First-principles data

Task: estimate the HSE06@PBE result for the (100) facet of HInO2 (space group Pmn21) (4.9 Å film).
Answer: theoretical VBM–CBM gap 3.1 eV
Experiment gives HInO2 (Pmn21) an optical gap of 3.7 eV (at an unstated temperature, by diffuse reflectance, on a powder).

Task: estimate the PBE result for the (110) facet of TaW2Mo2 (space group I4/mmm) (4.5 Å film).
Answer: average distance from each atom to its closest neighbor 2.578 Å, slab thickness d between the centres of the outermost atoms 2.230 Å and shortest interatomic distance 2.545 Å

Q: What does LDA give for TiMoTe4 (space group P-6m2)?
A: The DOS within ~0.4 eV of EF is 0.443 states/eV per atom.

Task: estimate the PBE result for a substitutional Zn impurity at the In site (Zn_In) in InAlAs2 (space group R3m) (under -1.2% of biaxial strain in the (0001) plane ({111} on the underlying cubic axes), 1 in 7).
Answer: substitution energy E_sub 0.4 eV

Task: estimate the PBE+D3(BJ) result for a sheet of BiTaS4 (space group Cm) (4 layers).
Answer: cleaving energy 0.4 J/m²

Q: What does PBEsol give for molybdomenite (PbSeO3)?
A: The cell volume per atom is 16 Å3/atom.
When it is measured, the volume is 15.93 Å³/atom (diffraction).

Task: estimate the PBE result for the (100) surface of WP2 (space group C2/m) (3.7 Å film) (remark: doubtful).
Answer: DOS within ~0.2 eV of EF 0.426 states/eV per atom

Task: estimate the MEAM (force field) result for MnFeNi (space group I4mm).
Answer: minimum optical phonon frequency ω_min at the Γ point (imaginary modes negative) 133.3 cm⁻¹

Task: estimate the PBEsol result for neutral La on the Ta site (La_Ta) (site 2 of 2) in LaYTa2O8 (space group P2) (24-atom cell, from the pure elements).
Answer: formation energy 4.7 eV

Task: estimate the PBE+D3(BJ) result for a two-dimensional crystal of TiSSe (space group P3m1) (2 layers).
Answer: work function 5.5 eV

Q: What does PBE give for the (11-20) facet of CoCuSi4 (space group R-3m) (3.8 Å film) (remark: doubtful)?
A: The DOS within ~0.2 eV of EF is 0.386 states/eV per atom.

Q: What does rigid-ion Morse (force field) give for Co2TiSnO6 (space group R3)?
A: The transverse sound velocity vt of the polycrystalline aggregate is 3.402 km/s and the ΘD (elastic) is 508.5 K.

Task: estimate the r2SCAN result for the (110) facet of RuNiAl2 (space group P4/mmm) (4.2 Å film) (remark: doubtful: it includes the strain energy of another functional's geometry).
Answer: surface energy γ 2.3 J/m²

Q: What does PET-OMat-S (machine-learned potential) give for the (100) facet of LaPd2Ge2 (space group I4/mmm) (8.7 Å film)?
A: The surface energy γ is 1.0 J/m².

Q: What does r2SCAN+D4 give for the (110) facet of rock-salt RbBr (space group Fm-3m) (9.9 Å film)?
A: The theoretical minimum vertical band gap is 4.478 eV.
Measurements on bulk RbBr (Fm-3m) find an optical gap of 6.6 eV (lowest absorption peak).

Q: What does MACE-MPA-0+D3(BJ) (machine-learned potential) give for Ga2TeSe (space group P-6m2)?
A: The E_form is -0.5 eV per atom.